Benchmark for Hf2BSe (P63/mmc)

Lattice constant c
- calculated, DFT-r2SCAN: 12.51 Å
- measured: 12.478 Å

Lattice constant a
- calculated, DFT-r2SCAN: 3.533 Å
- measured: 3.523 Å (X-ray diffraction)